Task: estimate the PBEsol result for Ti2PbBaO6 in Pmm2 (ε_biax = +1.6% in the (010) plane) (remark: doubtful).
Answer: hole effective mass (harmonic mean over directions) 1.117 m_e

Task: estimate the PBEsol result for AlGaO3 in R3c (+1% uniaxial strain along [0001]).
Answer: hole effective mass (harmonic mean over directions) 1.447 m_e and strain-induced change in total energy 0.886 meV/atom

Q: What does PBE+D3(BJ) give for CaMg3H8 in Immm (at 4.5 GPa)?
A: The hole effective mass (harmonic mean over directions) is 0.772 m_e.

Task: estimate the PBE result for Cd2ZnMg3S3Se3 in Cm.
Answer: hole effective mass (harmonic mean over directions) 0.414 m_e

Q: What does PBE+D3(BJ) give for Zn5CdS6 in P3m1?
A: The hole effective mass (harmonic mean over directions) is 0.607 m_e.

Task: estimate the PBE result for NbTaLi2O6 in C2 (-0.5% strain applied along the [001] axis) (remark: doubtful).
Answer: hole effective mass (harmonic mean over directions) 1.496 m_e

Q: What does PBEsol give for GaInY2O6 in R3 (at p = 16 GPa) (remark: doubtful)?
A: The hole effective mass (harmonic mean over directions) is 2.254 m_e.

Task: estimate the PBE result for BiPb2TaO6 in C2/m.
Answer: hole effective mass (harmonic mean over directions) 0.480 m_e

Task: estimate the revPBE+D3(BJ) result for LuRbS2 in R-3m (lattice fixed to that of CsLuS2).
Answer: hole effective mass (harmonic mean over directions) 0.534 m_e

Task: estimate the AM05 result for Ga2GeSiO7 in Cm (remark: doubtful).
Answer: hole effective mass (harmonic mean over directions) 2.083 m_e

Q: What does revTPSS give for ramsdellite MnO2?
A: The hole effective mass (harmonic mean over directions) is 1.919 m_e and the largest single-site spin moment (m_max) is 2.669 Bohr magnetons.
Experiment gives MnO2 (P42/mnm) an ordered moment of 2.34 μB (for Mn).

Q: What does LAK give for antarcticite (CaH12O6Cl2)?
A: The hole effective mass (harmonic mean over directions) is 1.827 m_e.

Q: What does PBEsol give for ZnCdS2 in P3m1 (+3% axial strain along [11-20] at fixed cross-section)?
A: The hole effective mass (harmonic mean over directions) is 0.355 m_e.

Q: What does PBEsol give for Ta2LiNaO6 in R3?
A: The hole effective mass (harmonic mean over directions) is 2.422 m_e.

Task: estimate the mBJ result for HfSc2PbO6 in P4/mmm (remark: doubtful).
Answer: hole effective mass (harmonic mean over directions) 2.190 m_e

Task: estimate the PBEsol result for TiSnSr2O6 in Fm-3m (at p = 15 GPa).
Answer: hole effective mass (harmonic mean over directions) 1.014 m_e